Calculated properties

r²SCANh run on GaS (space group R-3m), +2.4% biaxial strain in the (0001) plane, other dimensions held finished: calculated smallest direct gap = 1.872 eV; vs measured: GaS (3-layer polytype, R-3m): band gap 2.55 eV (film, room-temperature photoluminescence)
PBE+D4 run on zinc blende CdSe (space group F-43m), +1.5% biaxial strain in the (111) plane, other dimensions held finished: calculated smallest direct gap = 0.451 eV; vs measured: unstrained CdSe (sphalerite, F-43m): band gap 1.7 eV (300 K, direct)
DFT-PBE run on Ga2AlP3 (space group Imm2) finished: calculated smallest direct gap = 1.912 eV
HSE06@PBE run on SrPbHfZrO6 (space group R3m) finished: calculated smallest direct gap = 5.550 eV
HSEsol run on Tl2MgZnH6 (space group Fm-3m), +1.6% biaxial strain in the (110) plane (remark: doubtful: the step to a band edge, which was taken from another method's bands, may not hold here) finished: calculated smallest direct gap = 1.526 eV
DFT-HSE06 run on In2AlPAs2 (space group Imm2) finished: calculated smallest direct gap = 1.089 eV
AM05 run on CdC6 (space group P6/mmm) (remark: doubtful: the gap is so narrow that the bands may be crossed or inverted) finished: calculated smallest direct gap = 0.060 eV
HSE03 run on BiSbTe3 (space group P2_1/m), -1% biaxial strain in the (001) plane finished: calculated smallest direct gap = 0.424 eV
DFT-HSE06 run on ZnO (space group F-43m) finished: calculated smallest direct gap = 2.450 eV; vs measured: band gap 3.27 eV (zinc blende)
HSE06@PBE run on InGaO3 (space group R32), +1.2% biaxial strain in the (0001) plane finished: calculated smallest direct gap = 2.964 eV; vs measured: unstrained InGaO3 (β-Ga2O3 type, C2/m): band gap 3.3 eV (approximate)
HSE06@PBE run on In2GaAlO6 (space group Cm) finished: calculated smallest direct gap = 3.498 eV
HSE06+D3(BJ) run on Rb6BiAs (space group P4/mmm), at 1.5 GPa finished: calculated smallest direct gap = 0.890 eV